ScAlN2 (P4/mmm) by LDA -> shear modulus (Hill average) 187.3 GPa, Young's modulus (Hill average) 446.2 GPa, elastic constant C11 512.6 GPa, elastic constant C12 76.37 GPa, elastic constant C13 138.7 GPa
SnSSe (C2/m), +2% uniaxial strain along [010] by LDA -> computed smallest direct gap 0.762 eV
HfZrTi2O8 (Pmmm, orthorhombic), ε_biax = -1% in the (001) plane by HSEsol -> computed band gap 3.34 eV
Ti4GeC3 (P-43m, cubic) by GFN1-xTB (tight binding) -> longitudinal speed of sound in a polycrystal 5.744 km/s, transverse speed of sound in a polycrystal 2.315 km/s, elastic Debye temperature 316.5 K
YbAl2Sb2 (P-3m1, trigonal) by PBEsol -> density 6.285 g/cm³, mean distance to the nearest neighbour 2.843 Å, lattice constant a 4.929 Å, lattice constant c 5.908 Å, mean distance from the Al site to its 4 nearest neighbours 2.823 Å
InGaSe2 (P-6m2, hexagonal) by r²SCAN+D3(BJ) -> volume 26.9 Å³/atom
TaIrS4 (Pmn21, orthorhombic), ε_biax = +0.8% in the (001) plane by PBE+D3(BJ) -> volume 18.8 Å³/atom
NiCuAl2 (Imm2, orthorhombic), uniaxially strained by +0.5% along [001] by PBEsol -> volume 12.7 Å³/atom
TiZr2O6 (Immm) by WC -> computed band gap 1.85 eV
TaSbO (C2/m, monoclinic) by PBEsol -> density 7.782 g/cm³, mean distance to the nearest neighbour 2.153 Å, lattice constant a 20.40 Å, lattice constant b 3.744 Å, lattice constant c 7.599 Å, β of the conventional cell 110.4 °
MgSnN2 (P-6m2, hexagonal) by MACE-MPA-0 (machine-learned potential) -> volume 13.2 Å³/atom
MgZnO2 (R3m, rhombohedral), ε_biax = +1.6% in the (0001) plane by PBE -> computed band gap 1.48 eV; vs measured: Mg0.5Zn0.5O (alloy): band gap 4.5 eV (film)
MgSiN2 (P3m1, trigonal) by GW (G0W0@PBE) -> computed smallest direct gap 2.758 eV; vs measured: MgSiN2 (Pna21): smallest direct gap 6.35 eV (film, optical transmittance)
AlIn3P4 (P-43m, cubic), same cell size and shape as AlIn3As4 by r²SCAN -> hole mass (harmonic mean over directions) 0.160 m_e
CoZn (P-6m2, hexagonal), ε_biax = +2.25% in the (0001) plane by r²SCAN -> density of states within about 0.2 eV of the Fermi level 0.701 states/eV per atom, mean Fermi velocity 4.036 10⁵ m/s, spin polarisation near the Fermi level -63.30 %, largest spin moment on one atom 1.819 μB
PbAl2SnO6 (R32, rhombohedral) by SevenNet-0 (machine-learned potential) (remark: without LO-TO splitting) -> highest zone-center phonon frequency 723 cm-1
Ag10CoPb3O12 (C2) by PBE+U -> largest spin moment on one atom 3.020 μB
Al2TaNbO8 (Cm, monoclinic), ε_biax = -0.75% in the (001) plane by WC -> computed band gap 3.56 eV
MgI2, 2D sheet by PET-OMat-S (machine-learned potential) -> lowest optical phonon at the zone centre (negative if imaginary) 37.66 cm⁻¹
SnGe3Si8 (P3m1, trigonal), uniaxially strained by -1% along [0001] by GFN1-xTB (tight binding) -> volume 23.2 Å³/atom
Hf2ZrTi2O10 (R3m, rhombohedral) by vdW-DF -> hole mass (harmonic mean over directions) 0.776 m_e
Sn3MoSe6Te2 (Pm, monoclinic) by rev-vdW-DF2 -> formation energy -0.22 eV/atom
RbPbI2Br (P4/mmm), at 1.5 GPa by HSE06@PBE -> computed smallest direct gap 1.579 eV
WMo3N4 (P-6m2, hexagonal), +3% biaxial strain in (0001), no Poisson relaxation by PBE -> mean distance to the nearest neighbour 2.193 Å, shortest distance from N to its first shell of neighbours 2.165 Å, longest distance from N to its first shell of neighbours 2.308 Å